First-principles data

Within r²SCAN+rVV10, trigonal GeSi11C12 (No. 156) is found to have an average volume per atom of 10.4 Å³ per atom. Within r2SCAN meta-GGA, hexagonal Nb3Cs2Se6 (No. 193) is found to have an average volume per atom of 27.0 Å³ per atom. Experimentally, BiTeO3I (P4/nmm) has a volume of 19.68 Å³/atom (293 K, diffraction). Within HSE06 hybrid DFT, orthorhombic BiTeO3I (No. 31) is found to have an average volume per atom of 27.1 Å³ per atom. Within HSE06 hybrid DFT, rhombohedral CuGdO3 (No. 167) is found to have an average volume per atom of 10.8 Å³ per atom. PaTe2 (P-3m1) was studied in r²SCAN+rVV10, where its average volume per atom equals 37.5 Å³ per atom. tetragonal Sr2Cs3F7 (No. 139) was studied in r²SCAN+rVV10, where its average volume per atom equals 22.4 Å³ per atom. As measured, GeS (Pnma) has a volume of 20.48 Å³/atom (diffraction). Within rev-vdW-DF2, orthorhombic GeS (Pnma) is found to have an average volume per atom of 20.9 Å³ per atom. tetragonal Zr4SrC4O (No. 129) was studied in r2SCAN meta-GGA, where its average volume per atom equals 13.8 Å³ per atom. cubic AlTaMn2 (No. 225) was studied in r2SCAN meta-GGA, where its average volume per atom equals 14.5 Å³ per atom. KBaBi2Nb3O12 (Cm) was studied in r2SCAN meta-GGA, where its average volume per atom equals 14.0 Å³ per atom. Within r2SCAN meta-GGA, tetragonal Be4Zn3CdSe8 (No. 111) is found to have an average volume per atom of 20.5 Å³ per atom. rhombohedral Cr3Fe2O12 (No. 148) was studied in r²SCAN+U+rVV10, where its average volume per atom equals 14.5 Å³ per atom. Experimentally, GaAsO4 (P3121) has a volume of 13.63 Å³/atom (293 K, diffraction). tetragonal GaAsO4 (No. 82) was studied in r2SCAN meta-GGA, where its average volume per atom equals 16.2 Å³ per atom. Ti4Au4C3 (P-6m2) was studied in r2SCAN meta-GGA, where its average volume per atom equals 13.6 Å³ per atom. GaTi36O18 (P3m1) was studied in r2SCAN meta-GGA, where its average volume per atom equals 12.2 Å³ per atom. As measured, Sr3TeO6 (P-1) has a volume of 14.36 Å³/atom (296 K, diffraction). rhombohedral Sr3TeO6 (No. 148) was studied in r2SCAN meta-GGA, where its average volume per atom equals 16.2 Å³ per atom. monoclinic RuMo15W16 (No. 8) was studied in r2SCAN meta-GGA, where its average volume per atom equals 15.7 Å³ per atom. Within r²SCAN+rVV10, PuS2 (P-3m1) is found to have an average volume per atom of 26.7 Å³ per atom. Within r2SCAN meta-GGA, trigonal Ir16Sr7LiO48 (No. 157) is found to have an average volume per atom of 13.9 Å³ per atom. Within r2SCAN meta-GGA, tetragonal Nb13Ba4RbO22 (No. 107) is found to have an average volume per atom of 13.7 Å³ per atom. Within HSEsol, tetragonal Bi7Ag8Cs16IBr48 (No. 87) is found to have an average volume per atom of 35.2 Å³ per atom. Within r²SCANh, TlAg31S16 (Imm2) is found to have an average volume per atom of 20.9 Å³ per atom. Within r2SCAN meta-GGA, orthorhombic GaCo2Y (No. 51) is found to have an average volume per atom of 16.5 Å³ per atom. triclinic InLi6N3 (No. 2) was studied in r2SCAN meta-GGA, where its average volume per atom equals 9.7 Å³ per atom.